{"formula": "Hg2GeSiP4", "sg": "I-4, #82", "xc": "PBEsol", "direction-averaged hole mass m_h (harmonic mean) [m₀]": 0.136, "G_H [GPa]": 40.73, "E_Hill [GPa]": 104.4, "single-crystal elastic constant C11 [GPa]": 117.8, "single-crystal elastic constant C12 [GPa]": 60.14, "single-crystal elastic constant C13 [GPa]": 62.70}
{"formula": "WMoS3Se", "sg": "C2/m", "case": "sheet, 3 layers", "xc": "rVV10", "direction-averaged hole mass m_h (harmonic mean) [m₀]": 0.828}
{"formula": "Hf4Se5S3", "sg": "Pm", "xc": "AK13", "direction-averaged hole mass m_h (harmonic mean) [m₀]": 0.400}
{"formula": "MgZn2CdO4", "sg": "Pmmm, #47", "xc": "MS-B86bl", "direction-averaged hole mass m_h (harmonic mean) [m₀]": 2.206}
{"formula": "Sb6S4Se2Te3", "sg": "Cm", "xc": "HSE12s", "remark": "doubtful", "direction-averaged hole mass m_h (harmonic mean) [m₀]": 0.472}
{"formula": "ZrVO4F", "sg": "C2/m, #12", "xc": "PBEsol", "remark": "doubtful", "direction-averaged hole mass m_h (harmonic mean) [m₀]": 4.956}
{"formula": "Pt3SeS5", "sg": "Cm, #8", "case": "2D slab, 1 layer thick", "xc": "rev-vdW-DF2", "direction-averaged hole mass m_h (harmonic mean) [m₀]": 1.237}
{"formula": "Rb2ZnAsH", "sg": "P21/m, #11", "xc": "PBEsol", "remark": "doubtful", "direction-averaged hole mass m_h (harmonic mean) [m₀]": 1.903}
{"formula": "In3GaTeSe3", "sg": "Pm", "case": "sheet, 2 layers", "xc": "r²SCAN+D3(BJ)", "direction-averaged hole mass m_h (harmonic mean) [m₀]": 3.061}
{"formula": "Mg2AgAlS4", "sg": "I-42m, #121", "xc": "PBEsol+D3(BJ)", "direction-averaged hole mass m_h (harmonic mean) [m₀]": 1.652}
{"formula": "Ga2AlBAs4", "sg": "Cm", "xc": "r²SCAN+rVV10", "direction-averaged hole mass m_h (harmonic mean) [m₀]": 0.173}
{"formula": "WMoTe4", "sg": "Cmm2", "xc": "rev-vdW-DF2", "direction-averaged hole mass m_h (harmonic mean) [m₀]": 1.493}
{"formula": "Sn2S3", "sg": "R-3, #148", "xc": "r²SCAN+rVV10", "direction-averaged hole mass m_h (harmonic mean) [m₀]": 0.794}
{"formula": "CdHg2Zn2S5", "sg": "Cm, #8", "xc": "PBEsol", "direction-averaged hole mass m_h (harmonic mean) [m₀]": 0.202, "mixing enthalpy with respect to Cm Hg3Zn2S5 and Cm Cd3Zn2S5 [meV/atom]": 0.908}
{"formula": "cubic CsPbBr3", "sg": "Pm-3m, #221", "xc": "r2SCAN", "direction-averaged hole mass m_h (harmonic mean) [m₀]": 0.176, "expt.": "CsPbBr3 (Pnma): hole mass 0.24 m_e (single crystal, angle-resolved photoelectron spectroscopy)"}
{"formula": "CsK2Br3", "sg": "Immm, #71", "xc": "PBEsol", "remark": "doubtful", "direction-averaged hole mass m_h (harmonic mean) [m₀]": 1.323}